Calculated properties

BaAu$_{3}$Bi (space group C2/m, #12) by r²SCAN+rVV10 => atomic volume 25.9 Å³/atom
VPd$_{2}$Pt$_{4}$ (space group C2/m, #12) by r²SCAN => atomic volume 14.8 Å³/atom
Sr$_{2}$Pd$_{4}$AuGa$_{3}$ (space group P$\bar{4}$m2, #115) by r²SCAN => atomic volume 20.3 Å³/atom
Sb$_{2}$C$_{4}$O$_{5}$F$_{12}$ (space group C2/c, #15) by r²SCAN+rVV10 => atomic volume 13.5 Å³/atom [experimental value: volume = 14.76 Å³/atom (diffraction)]
Ti$_{8}$CuAg$_{3}$ (space group P4/mmm, #123) by r²SCAN => atomic volume 16.6 Å³/atom
TlMgRuF$_{6}$ (space group Cm, #8) by r²SCAN => atomic volume 15.5 Å³/atom
Ni$_{2}$RuPd (space group P4/mmm, #123) by r²SCAN => atomic volume 12.4 Å³/atom
Zn$_{6}$Sb (space group P4/mmm, #123) by r²SCAN => atomic volume 17.3 Å³/atom
Na$_{2}$CoTe$_{2}$F (space group P$\bar{3}$m1, #164) by r²SCAN => atomic volume 20.1 Å³/atom
Nb3PoAt7 (space group P3m1) by r²SCAN+rVV10 => atomic volume 34.9 Å³/atom
FeNiGa (space group P3m1) by r²SCAN => atomic volume 11.9 Å³/atom
LaMgAu2Ga2 (space group P-3m1) by r²SCAN => atomic volume 20.8 Å³/atom
Er6Zn23 (space group Fm-3m) by r²SCAN => atomic volume 16.7 Å³/atom [experimental value: volume = 17.37 Å³/atom (diffraction)]
FeInUSe3 (space group Cmcm) by r²SCAN+rVV10 => atomic volume 25.6 Å³/atom
Ca$_{2}$UPuP$_{4}$ (space group P2/m, #10) by r²SCAN => atomic volume 24.1 Å³/atom
Fr$_{2}$KMnF$_{6}$ (space group I4/mmm, #139) by r²SCAN+U => atomic volume 19.1 Å³/atom
MgRh2Bi (space group I4/mmm) by r²SCAN => atomic volume 16.8 Å³/atom
Y$_{2}$CBi (space group P6$_{3}$/mmc, #194) by r²SCAN => atomic volume 22.8 Å³/atom
BaSrSb4 (space group Pm) by r²SCAN+rVV10 => atomic volume 33.6 Å³/atom
Sc$_{2}$MgPd$_{3}$ (space group P$\bar{3}$m1, #164) by r²SCAN => atomic volume 17.2 Å³/atom
FeTeS (space group Pmn21) by r²SCAN => atomic volume 17.3 Å³/atom
HfNiSi$_{2}$ (space group Immm, #71) by r²SCAN => atomic volume 14.0 Å³/atom
ordered CrAs$_{0.75}$P$_{0.25}$ (space group Pmm2, #25) by r²SCAN => atomic volume 16.2 Å³/atom
BaGa$_{2}$O$_{4}$ (space group C2, #5) by r²SCAN => atomic volume 17.4 Å³/atom